DFT results

compound  symmetry  case  theory  remark  result  experimental value
zinc aluminum zirconium nitride ZnAl2ZrN4  Pm  -  GGA-PBEsol  doubtful  hole effective mass (harmonic mean over directions) 2.448 m₀  -
Mg3SnSe2Te2  R3m  +2.4% biaxial strain in the (11-20) plane, other dimensions held  GGA-PBEsol  -  hole effective mass (harmonic mean over directions) 0.494 m₀; E_strained − E_unstrained 10.60 meV per atom; average of the two in-plane principal stresses (tension taken as positive) 2.743 GPa  -
C18H4Br4N4S4  P-1  at 2 GPa  r²SCAN+D3(BJ)  doubtful: the cell isn't fully relaxed  hole effective mass (harmonic mean over directions) 1.014 m₀  -
calcium tin telluride CaSn2Te3  P-3m1  +2% biaxial strain in the (0001) plane  LDA  -  hole effective mass (harmonic mean over directions) 0.109 m₀; E_strained − E_unstrained 4.872 meV per atom; average of the two in-plane principal stresses (tension taken as positive) 1.247 GPa  -
cubic TiBaO3  -  at 12 GPa  LDA  doubtful  hole effective mass (harmonic mean over directions) 0.561 m₀  -
magnesium telluride MgTe  F-43m  at 4.5 GPa  MGGAC  -  hole effective mass (harmonic mean over directions) 0.525 m₀  -
Sr5N2Se2  C2/m  +3% biaxial strain in the (001) plane, other dimensions held  GGA-PBEsol  -  hole effective mass (harmonic mean over directions) 1.524 m₀; E_strained − E_unstrained 16.78 meV per atom; average of the two in-plane principal stresses (tension taken as positive) 3.322 GPa  -
SiGe  I-4  -  AM05  -  hole effective mass (harmonic mean over directions) 0.149 m₀  -
AlIn4P4Sb  Imm2  at 4 GPa  r²SCAN  doubtful  hole effective mass (harmonic mean over directions) 0.221 m₀  -
Cd4ZnSe5  I-4  -1.2% biaxial strain in the (001) plane  r²SCAN  -  hole effective mass (harmonic mean over directions) 0.242 m₀; E_strained − E_unstrained 1.380 meV per atom; average of the two in-plane principal stresses (tension taken as positive) -0.608 GPa  -
4H-GaSe  -  -  GAM  -  hole effective mass (harmonic mean over directions) 0.280 m₀  GaSe (P63mc): hole mass = 2.16 m_e (film, 1 layer, in the basal plane, room-temperature ARPES)
C7H8O  P21  -  SCC-DFTB+LJ (tight binding)  doubtful  hole effective mass (harmonic mean over directions) 7.583 m₀  -
Ga8P7Sb  I-42m  -  PBEsol+D3(BJ)  -  hole effective mass (harmonic mean over directions) 0.193 m₀  -
GaIn2B2N5  R3m  -  MS0  -  hole effective mass (harmonic mean over directions) 0.407 m₀  -
AlB4N5  Imm2  -  GGA-PBEsol  doubtful  hole effective mass (harmonic mean over directions) 0.956 m₀  -
Ge2Bi2S5  Cm  -  MGGAC  -  hole effective mass (harmonic mean over directions) 0.471 m₀  -
cesium rubidium lanthanum oxide CsRbLa2O4  P-6m2  -  GGA-PBEsol  -  hole effective mass (harmonic mean over directions) 1.531 m₀; Hill shear modulus 31.92 GPa; aggregate Young's modulus Y (VRH) 83.34 GPa; second-order elastic constant C11 154.6 GPa; second-order elastic constant C12 59.11 GPa  -
Xe  P6_3/mmc  at 1.5 GPa  r²SCAN+D3(BJ)-ATM+SOC  -  hole effective mass (harmonic mean over directions) 0.992 m₀  -
rutile SnO2  -  -2.25% biaxial strain in the (100) plane, other dimensions held  GLLB-SC  -  hole effective mass (harmonic mean over directions) 1.685 m₀  -
lanthanum yttrium lutetium oxide La3Y2LuO9  P3m1  -0.75% biaxial strain in the (10-10) plane  r²SCAN  doubtful  hole effective mass (harmonic mean over directions) 4.390 m₀  -
C2H6Hg2O6S2  C2/c  at 4.5 GPa  MS0  doubtful  hole effective mass (harmonic mean over directions) 1.923 m₀  -
Cs4Pd2Te3Se  C2/m  Cm order with 0% unlike pairs  optB88-vdW  -  hole effective mass (harmonic mean over directions) 1.776 m₀  -
SrSiO3  Pm-3m  -1% biaxial strain in the (001) plane  r²SCAN  doubtful  hole effective mass (harmonic mean over directions) 0.908 m₀  -
AuSb3O6  P2/m  at 5 GPa  TASK  -  hole effective mass (harmonic mean over directions) 1.925 m₀  -